We ran r²SCAN on CdEu2Pd2 in Immm, no. 71 and found that its B_0 is 63 GPa.

We ran r²SCAN on Li3ScZn4 in I-42d and found that its ρ is 4.53 g/cm^3, its ΔE vs. competing phases is 26 meV per atom, its cohesive energy per atom is 2.06 eV per atom and its electronic DOS g(E_F) is 0.38 per eV per atom.

Experimentally, K2MoO4 (C2/m) has a volume of 18.21 Å³/atom (diffraction). We ran GGA-PBE on K2MoO4 in C2/m, no. 12 and found that its atomic volume is 19 Å^3/atom.

When Fe(OH)3·H2O in Pc is calculated with r2SCAN+U+rVV10, the atomic volume is 7 Å^3/atom.

When As2O6Sr in P63/mcm, no. 193 is calculated with r²SCAN, the G-modulus is 63 GPa and the E is 161 GPa.

When TaTe2Br6 in P-1 is calculated with r2SCAN+rVV10, the ρ is 5.02 g/cm^3, the ΔE vs. competing phases is 19 meV per atom and the cohesive energy per atom is 3.21 eV per atom.

We ran r2SCAN+D4 on Ac2BiI6Li in Cm, no. 8 and found that its atomic volume is 41 Å^3/atom.

We ran r²SCAN on F4Li2Mg in Imma, no. 74 and found that its ρ is 2.71 g/cm^3, its ΔE vs. competing phases is 22 meV per atom and its cohesive energy per atom is 4.63 eV per atom.

When AgCsH2 in I-42d, no. 122 is calculated with r²SCAN, the ρ is 5.15 g/cm^3, the ΔE vs. competing phases is 2 meV per atom and the cohesive energy per atom is 2.19 eV per atom.

When Ca(OH)2·3H2O in P1, no. 1 is calculated with r2SCAN+D3, the magnetic moment per atom is 0.0 μB per atom.

We ran r2SCAN+rVV10 on Pd2Se3Tl in P-3m1, no. 164 and found that its formation energy is -0.4 eV per atom.

We ran r2SCAN+rVV10 on Mn2OSe in P4/mmm and found that its atomic volume is 16 Å^3/atom.

When ReBeB in Pnma is calculated with r²SCAN, the formation energy is -0.4 eV per atom.

We ran r²SCAN on BMnSi in Cmcm, no. 63 and found that its ρ is 5.37 g/cm^3, its ΔE vs. competing phases is 154 meV per atom, its cohesive energy per atom is 4.85 eV per atom and its electronic DOS g(E_F) is 0.26 per eV per atom.

We ran HSE on ordered CsI0.5Br0.5 in R-3m, no. 166 and found that its formation energy is -1.8 eV per atom.

We ran PBEsol, harmonic on TiSiAs in P4/nmm and found that its lowest non-acoustic phonon frequency at Γ using the PBEsol functional (negative values denote imaginary modes) is 121 cm^-1, its highest zone-centre vibrational frequency in PBEsol neglecting LO–TO splitting is 411 cm^-1, its minimum phonon wavenumber over wave vectors that double the unit cell (DFT-PBEsol, negative when imaginary) is 77 cm^-1, its PBEsol minimum phonon frequency ω_min (negative if imaginary, otherwise set to 0) is 0 cm^-1, its ω_max (PBEsol phonons) is 452 cm^-1 and its PBEsol mean phonon frequency ⟨ω⟩ is 242 cm^-1.

When Al4Ge2Os3 in P4/mmm, no. 123 is calculated with r²SCAN, the magnetic moment per atom is 0.0 μB per atom.

When Cs2TlBi in Fm-3m is calculated with r2SCAN+rVV10, the calculated band gap E_g is 0.3 eV.

When AsFe3 in Fm-3m, no. 225 is calculated with r²SCAN, the maximum local magnetic moment is 2.82 Bohr magnetons, the magnetization is 1.80 T and the unsigned degree of spin polarisation at E_F is 51 %.

We ran r²SCAN on CNi2Ta4 in Fd-3m, no. 227 and found that its ρ is 14.47 g/cm^3, its ΔE vs. competing phases is -4 meV per atom, its cohesive energy per atom is 7.43 eV per atom and its electronic DOS g(E_F) is 0.88 per eV per atom.

When LuRhAs in P-62m is calculated with r²SCAN, the magnetic moment per atom is 0.0 μB per atom.

We ran r2SCAN+rVV10 on LiO4SrV in P21, no. 4 and found that its formation energy is -2.9 eV per atom.

We ran r²SCAN on CaNb2O6Sr in Pmm2, no. 25 and found that its formation energy is -2.9 eV per atom.

When CrCs2F6Rb in Fm-3m, no. 225 is calculated with r²SCAN, the ρ is 4.46 g/cm^3, the ΔE vs. competing phases is -29 meV per atom and the cohesive energy per atom is 4.24 eV per atom.

We ran r2SCAN+U on CoLiNbO4 in P212121, no. 19 and found that its ρ is 4.74 g/cm^3 and its ΔE vs. competing phases is 15 meV per atom.

We ran r2SCAN+rVV10 on Cs2I4Pt in P4/mmm, no. 123 and found that its formation energy is -1.1 eV per atom.

When PbMoTeO6 in P-421m is calculated with r²SCAN, the ρ is 6.24 g/cm^3, the ΔE vs. competing phases is 94 meV per atom and the cohesive energy per atom is 4.65 eV per atom.

We ran r²SCAN on CuNi3O4 in C2/m, no. 12 and found that its magnetic moment per atom is 0.0 μB per atom.

We ran r2SCAN+rVV10 on As5Br5N2S8 in P1, no. 1 and found that its formation energy is 0.0 eV per atom.

We ran r2SCAN+rVV10 on RuCl2F2 in Cmmm and found that its magnetic moment per atom is 0.0 μB per atom.

We ran HSE on PdPo2Rb2 in Immm, no. 71 and found that its formation energy is -0.8 eV per atom.

We ran GGA-PBE on Ge2NdRu2 in I4/mmm, no. 139 and found that its ρ is 8.78 g/cm^3, its ΔE vs. competing phases is -91 meV per atom and its electronic DOS g(E_F) is 0.50 per eV per atom.